DFT results

compound & symmetry & system & measured & functional & remark & ω_max(Γ) [1/cm] \\
\hline
Na2TaNbO6 & P4/m & - & - & DFT (PBE) & without LO-TO splitting & 867 \\
B1 yttrium nitride & - & - & - & DFT (PBE) & without LO-TO splitting & 168 \\
C4 Ta2 Ti1 V1 & #12 & - & - & PET-OMAD-S (machine-learned potential) & without LO-TO splitting & 710 \\
A15 Ti₃Au & - & -0.8% equibiaxial strain in (001) & - & PET-MAD-S 1.6 (machine-learned potential) & without LO-TO splitting & 301 \\
N2 Ta1 V1 & #187 & - & - & PET-OMAD-S (machine-learned potential) & without LO-TO splitting & 640 \\
AlSb & F-43m & - & highest zone-centre phonon 319 cm⁻¹ (infrared reststrahlen reflectivity) & DFT (PBE) & without LO-TO splitting & 304 \\
CoSb6Se2 & P-62m & - & - & PET-OMat-S (machine-learned potential) & without LO-TO splitting & 157 \\
Ca1 P2 Zn2 & #164 & -0.75% equibiaxial strain in (112̄0) & - & DFT (PBEsol) & without LO-TO splitting & 303 \\
Cd2 Li1 Pt1 & #225 & - & - & PET-OMAD-S (machine-learned potential) & without LO-TO splitting & 314 \\
Ir1 Nb1 O8 Ru2 & #44 & - & - & MACE-MPA-0 (machine-learned potential) & without LO-TO splitting & 694 \\
C1 Nb1 W1 & #156 & - & - & DFT (PBEsol) & without LO-TO splitting & 668 \\
Ni9 Pd1 Pt2 & #123 & - & - & PET-OMat-S (machine-learned potential) & without LO-TO splitting & 259 \\
rock-salt titanium nitride & - & +0.75% equibiaxial strain in (001) & - & DFT (PBEsol) & without LO-TO splitting & 545 \\
antifluorite rubidium sulfide & #225 & - & - & DFT (PBE) & without LO-TO splitting & 138 \\
lanthanum lutetium oxide & #156 & under 16 GPa pressure & - & DFT (PBE) & without LO-TO splitting & 557 \\
In1 O3 Sc1 & #221 & - & - & revPBE & without LO-TO splitting & 616 \\
Bi1 Se4 Ta1 & #88 & - & - & PET-MAD-S 1.6 (machine-learned potential) & without LO-TO splitting & 248 \\
In6PAs5 & P3m1 & +1.2% biaxial strain in the (0001) plane & - & PET-OMAD-S (machine-learned potential) & without LO-TO splitting & 307 \\
double perovskite Ba₂ScNbO₆ & #225 & -1.6% equibiaxial strain in (001) & - & DFT (PBEsol) & without LO-TO splitting & 824 \\
MnI2 & - & sheet & - & MACE-MPA-0 (machine-learned potential) & not the ground state; without LO-TO splitting & 185 \\
Cd1 Hg1 Te2 & #156 & under 2 GPa pressure & - & DFT (LDA) & without LO-TO splitting & 162 \\
HfCrN2 & P-6m2 & - & - & DFT (PBEsol) & without LO-TO splitting & 619 \\
Ag2 Au1 Sn1 & #216 & - & - & PET-MAD-S 1.6 (machine-learned potential) & without LO-TO splitting & 114 \\
Ti1 W1 & #65 & uniaxial strain ε = -1.5% along [010] & - & DFT (PBE) & without LO-TO splitting & 232 \\